Comparing methods with experiment: lattice constant a

### Y2CI2 (P-3m1)
| source | value | notes |
|---|---|---|
| r2SCAN+D3(BJ) | 3.856 Å | calculated |
| HSE06+D3 | 3.84 Å | calculated |
| measured | 3.922 Å | - |

### RbMnP (P4/nmm)
| source | value | notes |
|---|---|---|
| GGA-PBEsol | 3.773 Å | calculated |
| r²SCAN | 3.821 Å | calculated |
| measured | 4.266 Å | powder, 12.5 K, neutron diffraction |

### TmCo2B2C (I4/mmm)
| source | value | notes |
|---|---|---|
| GGA-PBEsol | 3.46 Å | calculated |
| measured | 3.473 Å | polycrystal, 295 K, powder X-ray diffraction |

### LaRhIn5 (P4/mmm)
| source | value | notes |
|---|---|---|
| r²SCAN | 4.707 Å | calculated |
| GGA-PBEsol | 4.663 Å | calculated |
| measured | 4.673 Å | single crystal, single-crystal X-ray diffraction |
| measured | 4.677 Å | single crystal, single-crystal X-ray diffraction |

### CuAu-I-type MnNi
| source | value | notes |
|---|---|---|
| GGA-PBEsol | 2.867 Å | calculated |
| GGA-PBE | 2.89 Å | calculated |
| r²SCAN | 2.631 Å | calculated |
| measured | 2.6 Å | L1_0, small primitive tetragonal cell |
| measured | 2.61 Å | diffraction |

### alpha-CO (P213)
| source | value | notes |
|---|---|---|
| HSE06+D3 | 5.607 Å | calculated |
| rev-vdW-DF2 | 5.523 Å | calculated |
| measured | 5.641 Å | cubic |

### alpha-Cd3P2 (P42/nmc)
| source | value | notes |
|---|---|---|
| DFT-LDA | 8.601 Å | calculated |
| r²SCAN | 8.788 Å | calculated |
| HSE | 8.798 Å | calculated |
| measured | 8.764 Å | tetragonal |
| measured | 8.754 Å | D5_9 |

### elpasolite Rb2NaYF6 (Fm-3m)
| source | value | notes |
|---|---|---|
| GGA-PBE | 8.995 Å | calculated |
| r²SCAN | 8.816 Å | calculated |
| measured | 8.895 Å | diffraction |